Calculated properties

CdCu3S4 (P3m1), neutral S vacancy (site 4 of 4), 32-atom supercell
functional: DFT (PBE)
density of states within about 0.4 eV of the Fermi level: 0.572 states/eV per atom

AlSb(110) surface, film thickness 4.4 Å
functional: r2SCAN meta-GGA
electron affinity: 3.69 eV
observed: electron affinity = 3.6 eV ((110) face, photoelectric threshold minus the band gap)

LaYAlGaO6 (R3), substitutional Zn impurity at the Al site, substitution level 1/4
functional: DFT (PBE)
substitution energy: 6.05 eV

Pb2SnSeTe2(10-10) surface (P-3m1), film thickness 7.8 Å
functional: DFT-LDA
surface energy: 0.46 J/m2

anatase HfO2(100) surface, film thickness 4.0 Å
functional: DFT (PBEsol)
surface energy: 1.00 J/m2

CeMg2Si2-type BaPd2As2
functional: r2SCAN meta-GGA
lattice constant a: 4.375 Å
lattice constant c: 5.817 Å
density: 7.457 g/cm³
mean distance to the nearest neighbour: 2.741 Å
mean distance from Ba to its 16 nearest neighbours: 3.557 Å
observed: a = 4.346, c = 5.758 Å (CeMg2Si2 type)

InAlO3 (P1), substitutional Zr impurity at the Al site (6-fold site), substitution level 1/6
functional: DFT (PBE)
lattice constant a: 3.175 Å
lattice constant b: 6.348 Å
lattice constant c: 6.730 Å
mean distance from the doped site to its 6 nearest neighbours: 2.153 Å
change in volume per atom: 5.518 %

3R-WS2 (R3m), atomically thin sheet, 4 monolayers
functional: DFT (PBEsol)
calculated smallest direct gap: 1.672 eV
observed: bulk WS2 (3R, R3m): smallest direct gap = 2.06 eV (77 K, A exciton transition energy, exciton binding not added)